DFT results

HSE06 gives Na$_{3}$PSe$_{3}$S (space group R3m) a calculated minimum vertical band gap of 2.280 eV.

MACE-MPA-0 (machine-learned potential) gives Sc2TiZn (space group P4/mmm) a B$_{0}$ of 75 GPa.

PET-MAD-S 1.6+D3(BJ) (machine-learned potential) gives CsGeSe$_{3}$ (space group P$\bar{1}$) a modulus of rigidity (Hill average) of 6.74 GPa, a Young's modulus E in the Hill approximation of 17.72 GPa, a Voigt-Reuss-Hill Poisson ratio ν$_{VRH}$ of 0.315, a longitudinal sound velocity v$_{l}$ (polycrystalline) of 2.355 km/s, a polycrystalline shear wave velocity of 1.223 km/s and an elastic-constant Debye temperature T$_{D}$ of 127.5 K.

OFR2 gives Pb$_{2}$PtS$_{6}$ (space group C2/m) a calculated E$_{g}$ of 0.00 eV.

AK13 predicts that RbLiO (space group P4/nmm) has a one-third of the trace of the high-frequency dielectric tensor of 2.678 and a long-wavelength index of refraction (isotropic average) of 1.636.

r²SCAN gives HfV2Ga4 (space group I4/mmm) an ab-plane electron-phonon resistivity at 300 K of 40.48 μΩ-cm, a phonon resistivity ρ$_{ph}$ parallel to c at T = 300 K of 39.65 μΩ-cm, a λ of 0.204 and an electronic mean free path ℓ at 300 K of 8.234 nm.

HSE06 gives BeCdGe$_{2}$Sb$_{4}$ (space group I$\bar{4}$) a calculated minimum vertical band gap of 0.589 eV and a hole effective mass (harmonic mean over directions) of 0.100 m0.

PBEsol gives BeCu$_{2}$SiS$_{4}$ (space group I$\bar{4}$2m) (+3% biaxial strain in the (100) plane, other dimensions held) a lowest optical-branch frequency at the BZ center (negative for an imaginary mode) of 99.82 1/cm.

HSE06 predicts that V$_{2}$IrC (space group R3m) (+1% uniaxial strain along [11-20]) has a calculated E$_{g}$ of 0.00 eV.

r²SCAN predicts that In$_{5}$Al$_{2}$As$_{5}$P$_{2}$ (space group R3m) has an electron effective mass of 0.06 m0.

When BaSi2 (P-3m1) is measured, the volume is 25.20 Å³/atom (diffraction). vdW-DF-C09 predicts that cubic barium disilicide has a V/N of 25.1 Å³ per atom.

PBEsol predicts that TaPd (space group P4/nmm) has a basal-plane ρλ of 9.696 10⁻¹⁶ Ω m² and a bulk resistivity × MFP, c direction of 18.30 10⁻¹⁶ Ω m².

PBEsol predicts that Co$_{2}$GaGe (space group Fm$\bar{3}$m) (+4.5% biaxial strain in the (001) plane, other dimensions held) has a lowest optical-branch frequency at the BZ center (negative for an imaginary mode) of 126.7 1/cm.

r2SCAN+D4+SOC predicts that Ba$_{2}$Sr$_{2}$ZnAu (space group P$\bar{4}$m2) has a formation energy of -0.24 eV atom⁻¹.

r²SCAN predicts that Y$_{6}$TeO$_{12}$ (space group R$\bar{3}$) has a V/N of 13.6 Å³ per atom.

r²SCAN gives AuCd-type NbPt (+0.8% uniaxial strain along [001]) (remark: without LO-TO splitting) an ω$_{max}$(Γ) of 203 1/cm.

HSE06 gives Rb$_{2}$GaH$_{5}$ (space group I4mm) a lowest optical-branch frequency at the BZ center (negative for an imaginary mode) of -352.9 1/cm.

MS-PBEl predicts that Hf$_{3}$Ti$_{2}$In (space group Cmmm) (at 3 GPa) has a density of states within about 0.2 eV of the Fermi energy of 1.229 states/eV per atom.

r²SCAN gives CoRu3Pd4Si4 (space group I-42m) (remark: doubtful: the cell and its end members may not have kept one structure) a mixing energy relative to CoPdSi and RuPdSi in the P4/nmm structure of -1.202 meV/atom.

PBEsol predicts that K$_{2}$TaSCl$_{5}$ (space group I4mm) (on the lattice of Rb2TaSCl5) has a calculated E$_{g}$ of 2.14 eV.

In the lab, unstrained Ga2O3 (β, C2/m) shows a smallest direct gap of 4.9 eV (ARPES). HSE06 predicts that Ga2O3 (space group Pnnm) (on the lattice of Al2O3) has a calculated minimum vertical band gap of 3.438 eV.

HISS predicts that TaRuCoCu (space group F-43m) has a calculated E$_{g}$ of 0.00 eV.

PBEsol gives AgGeBi (space group P3m1) (on the lattice of AuGeBi) a density of states within about 0.2 eV of the Fermi energy of 0.448 states/eV per atom and a ⟨v$_{F}$⟩ of 9.683 10⁵ m/s.

PBEsol predicts that Na$_{2}$YScS$_{4}$ (space group P$\bar{3}$m1) has a formation energy of -1.82 eV atom⁻¹.

LDA gives YCuSTe (space group R$\bar{3}$m) a formation energy of -1.18 eV atom⁻¹.

HSEsol gives Mo2Pt3Ni (space group P-6m2) a V/N of 14.1 Å³ per atom.

PET-OMat-S (machine-learned potential) predicts that Zn$_{6}$S$_{3}$Se$_{2}$Te (space group P$\bar{4}$m2) has a modulus of rigidity (Hill average) of 28.46 GPa, a Young's modulus E in the Hill approximation of 73.49 GPa, an elastic modulus C$_{11}$ of 106.7 GPa, an elastic modulus C$_{12}$ of 23.98 GPa, an elastic modulus C$_{13}$ of 46.35 GPa and an elastic modulus C$_{33}$ of 81.37 GPa.

MACE-MPA-0 (machine-learned potential) predicts that Ti$_{3}$Li (space group P4/mmm) has a formation energy of 0.17 eV atom⁻¹.

In experiments on unstrained BeO (P63mc), the volume is 6.90 Å³/atom (diffraction). PET-MAD-S 1.6+D3(BJ) (machine-learned potential) predicts that wurtzite BeO (space group P63mc) (+1.5% biaxial strain in the (11-20) plane) has a V/N of 6.9 Å³ per atom.

SG4 gives WMo$_{5}$ (space group C2/m) a V/N of 15.4 Å³ per atom.

HSE06 gives Cs$_{2}$KNaOI$_{2}$ (space group Immm) (+1.2% biaxial strain in the (001) plane) a calculated minimum vertical band gap of 2.716 eV.

optB88-vdW gives BiSbIn$_{2}$O$_{6}$ (space group Pmn2$_{1}$) (-1% uniaxial strain along [001]) an energy relative to the unstrained structure of 0.567 meV/atom and a uniaxial stress (+ tensile, − compressive) of -1.258 GPa.